Calculated properties

As measured, TaRh3 (Pm-3m) has a volume of 14.38 Å³/atom (diffraction). According to revTPSS, L12 TaRh3 (Pm-3m) has a V/N of 14.2 A^3/atom.
At the DFT-HSE06 level, ZnIn2TeS3 (P2/m) shows a theoretical Eg of 1.65 eV.
At the r2SCAN+U level, Ca4MnTiO8 (Cmmm) shows a magnetization M of 0.00 μB per atom.
According to HSE06+D3, In2SiTe (I-42d) has a magnetization M of 0.00 μB per atom.
According to r2SCANh, Bi4Ta2O11 (P-1) has a theoretical Eg of 4.07 eV.
According to rev-vdW-DF2, Nb5S2 (I4/mmm) has a V/N of 17.0 A^3/atom.
According to r2SCAN+rVV10, the (310) surface of Hf2Sb3Te (Pnnm) has a specific surface energy of 0.86 J m⁻².
At the r2SCAN with the coupling to phonons level, Sc4P3S (Cmmm) shows a linear specific heat coefficient γel (r2SCAN, incl. any SOC correction) of 4.84 mJ/(mol K²).